Simulation summary

ordered InTe0.5S0.5 (Fmmm, #69) (biaxially strained by +1% in the (001) plane, cell otherwise fixed) was studied in r2SCAN meta-GGA, where its total energy per atom referenced to zero strain equals 1.121 meV per atom and its mean in-plane stress (negative in compression) equals 0.641 GPa.

Sn3Ge5 (Pm) was studied in GFN1-xTB (tight binding), where its cell volume per atom equals 27.2 Å3/atom.

Within DFT (PBE), a two-dimensional (2D) nanosheet of MgBr2 is found to have a theoretical band-gap energy of 4.91 eV.

Within DFT (PBEsol), ZrTi3Si2Ge2 (Pm) is found to have a formation enthalpy of -0.78 eV atom⁻¹.

Pb2HfZrO6 (P4/mmm) was studied in rVV10 (remark: doubtful: it includes the strain energy of another functional's geometry), where its formation enthalpy equals -2.72 eV atom⁻¹.

Within DFT (PBEsol), TaLuLa2O7 (Cmmm, #65) is found to have a cell volume per atom of 14.3 Å3/atom.

lithium niobate-type FeTiO3 (biaxially strained by +2.25% in the (0001) plane) was studied in PET-OMat-S (machine-learned potential), where its cell volume per atom equals 11.1 Å3/atom. As measured, unstrained FeTiO3 (R-3) has a volume of 10.53 Å³/atom (diffraction).

Within rigid-ion Morse (force field), SnO2 (P4_2/nmc, #137) (P = 2 GPa) is found to have a lowest zone-center optical phonon frequency (negative if imaginary) of 40.00 cm⁻¹.